| crystal | symmetry | case | experimental value | method | remark | result |
|---|---|---|---|---|---|---|
| zinc aluminate spinel | - | Co on the Zn site, sublattice concentration 1/4 | - | TASK | - | cell spin magnetic moment 3.021 μB; maximum local spin moment 2.681 μB |
| Ba2LaTaO6 | R-3 | Cd on the La site, sublattice concentration 1/4 | - | r2SCAN | - | substitution energy E_sub 7.3 eV |
| VSiSb | P4/nmm | Nb on the vanadium site, sublattice concentration 1/8 | - | r2SCAN | - | lattice parameter a 3.558 angstrom; lattice constant c 7.865 angstrom; mean dopant–neighbour distance over the 9 closest atoms 2.748 angstrom; relative change in volume per atom 1.695 % |
| RuGaF6 | R-3 | neutral F vacancy defect, 32-atom supercell | - | PBEsol | - | cell spin magnetic moment 5 μB; maximum local spin moment 1.550 μB |
| SrO4Cl2 | Ccce | - | volume = 16.28 Å³/atom (293 K, diffraction) | SevenNet-l3i5+D3(BJ) (machine-learned potential) | - | cell volume per atom 16 A^3/atom |
| NiCuF6(11-20) slab | R-3 | 9.7 Å thick film | - | vdW-DF-cx | - | DOS near E_F (about ±0.2 eV) 0.614 states/eV per atom; spin polarization near E_F -19.31 %; maximum local spin moment 1.784 μB |
| Hf2NbVN4 | Cm | - | - | r²SCAN+rVV10 | - | ΔH_f -1.6 eV atom⁻¹ |
| Cd2HgZn3Te6 | Pm | neutral Cd vacancy defect (site 1 of 2), 24-atom supercell, referenced to the pure elements | - | r2SCAN | - | ΔE_f 2.6 eV |
| TlTe | C2/c | Si substituting for Tl, 1 in 16 | - | PBEsol | doubtful | DOS near E_F (about ±0.4 eV) 0.218 states/eV per atom |
| ordered W0.4Mo0.6S0.4Se1.6 | Cm | 2D sheet, 1-layer | - | r²SCAN+D3(BJ)-ATM | - | ΔH_f -0.7 eV atom⁻¹ |
| WTiMo2S8 | Imm2 | neutral W-on-Mo antisite, 24-atom supercell | - | LDA | - | DOS near E_F (about ±0.4 eV) 0.295 states/eV per atom |
| TaW3 | - | thin film exposing the (010) face, ~9 Å thick ({110} of the parent cubic lattice), outermost Ta replaced by Mo | - | PBEsol | doubtful | DOS near E_F (about ±0.2 eV) 0.707 states/eV per atom |
| Fe3Te8 | R-3 | Cr on the Fe site, sublattice concentration 1/9 | - | r2SCAN | - | substitution energy E_sub -1.0 eV |
| ScSbSe3 | - | Ge substituting for Sb in a sheet, 1 in 4 | - | PBEsol | doubtful | work function 5.7 eV |
| In4Au3SnBi | P3m1 | Cd substituting for In (site 2 of 4), 1 in 16 | - | PET-MAD-S 1.6 (machine-learned potential) | - | substitution energy E_sub 0.0 eV |
| Ta3AlC2 MAX phase | - | Si on the C site, sublattice concentration 1/16 | - | PET-OMat-S (machine-learned potential) | - | substitution energy E_sub 3.9 eV |